DFT-HSE06 run on rhombohedral FrKI2 (space group R-3m), +3% biaxial strain in the (0001) plane finished: theoretical smallest direct gap = 4.478 eV
HSE06+D3(BJ) run on monoclinic selenium (Se) (space group C2/m), at 2 GPa (remark: doubtful: the gap is so narrow that the bands may be crossed or inverted) finished: theoretical smallest direct gap = 0.633 eV; vs experimental value: Se (P3221) at ambient pressure: smallest direct gap 1.95 eV (at an unstated temperature)
DFT (LDA) run on AgGaTe2 (space group I-42d), +3% biaxial strain in the (110) plane (remark: doubtful: the gap is so narrow that the bands may be crossed or inverted) finished: theoretical smallest direct gap = 0.139 eV; vs experimental value: unstrained AgGaTe2 (I-42d): band gap 1.15 eV
BLYP run on BeCu2BrCl3 (space group Cm), -2.4% biaxial strain in the (010) plane, other dimensions held finished: theoretical smallest direct gap = 2.125 eV
DFT-r2SCAN run on trigonal Lu2O2Te (space group P-3m1), +0.5% biaxial strain in the (10-10) plane finished: theoretical smallest direct gap = 0.719 eV
HSE06+D3(BJ) run on LiZnCl3 (space group Cmc21) finished: theoretical smallest direct gap = 5.867 eV
DFT-r2SCAN run on rhombohedral ordered Ga0.5Al0.5N (space group R-3m), +4.5% shear strain between [0001] and [1-100] finished: theoretical smallest direct gap = 3.149 eV
HSE06+D3(BJ) run on rhombohedral LuH2I (space group R-3m) finished: theoretical smallest direct gap = 2.715 eV, hole mass (harmonic mean over directions) = 0.366 m_e, shear modulus (Hill average) = 29.73 GPa, Young's modulus (Hill average) = 73.23 GPa, elastic constant C11 = 142.2 GPa, elastic constant C12 = 32.37 GPa
DFT (LDA) run on monoclinic Si2STeSe2 (space group Cm) finished: theoretical smallest direct gap = 1.423 eV
RS-DDH run on monoclinic K2CdSnS4 (space group C2), +1.6% uniaxial strain along [010] finished: theoretical smallest direct gap = 3.593 eV
DFT-HSE06 run on Mg3BiClI2 (space group Pm) finished: theoretical smallest direct gap = 1.261 eV, hole mass (harmonic mean over directions) = 0.335 m_e
TPSSh run on AuCoS2 (space group P63/mmc) finished: theoretical smallest direct gap = 1.779 eV
DFT (LDA) run on Cd4PbS3Te2 (space group R3m), on the lattice of Cd4HgS3Te2 finished: theoretical smallest direct gap = 0.195 eV
SCAN run on tetragonal scandium tantalate (ScTaO4) (space group I-4m2), -0.75% uniaxial strain along [001] finished: theoretical smallest direct gap = 3.473 eV
DFT-HSE06 run on LuInS2 (space group P63/mmc), on the lattice of ScInS2 finished: theoretical smallest direct gap = 2.264 eV
DFT-HSE06 run on Mg3Zn2Te5 (space group I-4m2), +2.25% uniaxial strain along [001] finished: theoretical smallest direct gap = 2.594 eV